Computed values

The (010) surface of orthorhombic B1 C3 K2 N3 in Fdd2 (10.0 Å film) was studied in PBEsol, where its electron affinity equals 1.55 eV.
Within r2SCAN, tetragonal In1 K1 Te2 in I4/mcm is found to have a volume of 35.2 Å³/atom. Experiment gives it a volume of 33.53 Å³/atom (diffraction).
A neutral missing zirconium atom (site 1 of 3) in tetragonal N8 Ti1 Zr7 in P4/mmm (32-atom cell, from the pure elements) was studied in r2SCAN (remark: doubtful), where its formation energy equals 3.14 eV.
Within PBEsol, a neutral missing phosphorus atom (site 2 of 4) in monoclinic As1 In2 P1 in Cm (32-atom cell, from the pure elements) is found to have a formation energy of 2.27 eV.
The (110) surface of cubic Cr1 Mn2 Ni1 in Fm-3m (8.0 Å film) was studied in rMS-RPBEl (remark: doubtful), where its calculated band gap equals 0.00 eV.
Within r2SCAN, the (110) surface of orthorhombic Ag3 Au8 Ga2 in Cmmm (13.9 Å film) is found to have a work function of 4.65 eV.
Bi substituting for Mg in MgB4 in Pnma (1 in 8) was studied in rVV10, where its calculated gap between filled and empty levels equals 0.000 eV.
A neutral Ag-on-In antisite (site 1 of 2) in Ag12In3Sn in Fmmm (32-atom cell, from the pure elements) was studied in PET-OMat-S (machine-learned potential), where its formation energy equals 0.04 eV.
A silicon atom occupying an aluminum lattice site (11-fold site) in monoclinic Al4 Cr1 Pt2 in C2/m (1 in 24) was studied in HSE12, where its density of states within about 0.4 eV of the Fermi level equals 0.133 states/eV per atom and its largest spin moment on one atom equals 3.604 μB.
CaIrAl5Ga in P4mm was studied in r2SCAN, where its volume equals 18.8 Å³/atom.
Within B1WC, a ruthenium atom occupying a tungsten lattice site in β-WO3 in Pbcn (1 in 8) (remark: doubtful: the moment doesn't fit the electron count, so bands are partly filled on this k-mesh) is found to have a calculated gap between filled and empty levels of 0.000 eV, a net spin moment of the cell of 1 μB and a largest spin moment on one atom of 0.592 μB.
Within HSE06, neutral interstitial indium in monoclinic Ge2 In1 O7 Sc1 in C2 (33-atom cell) is found to have a calculated widest gap near the Fermi level of 2.250 eV and a calculated gap between filled and empty levels of 0.000 eV.
Within PET-MAD-S 1.6 (machine-learned potential), a lithium atom occupying a cadmium lattice site in orthorhombic Ca5 Cd1 Cu2 in Fmmm (1 in 4) is found to have a substitution energy of 1.00 eV.
Within PBEsol+DMFT, a (110) surface slab of Au2 Mg1 Mn1 (about 9 Å thick) is found to have a largest lasting moment of a d shell in the paramagnet of 3.847 μB and a largest instantaneous moment of a d shell of 3.912 μB.
The (010) surface of orthorhombic Au3 Sb2 in Ibam (11.3 Å film) was studied in PET-OMAD-S (machine-learned potential), where its surface energy equals 0.42 J/m2.
Within HSE03, the (001) surface of monoclinic Al1 Nb1 O4 in P2/c (9.7 Å film) is found to have an electron affinity of 3.61 eV.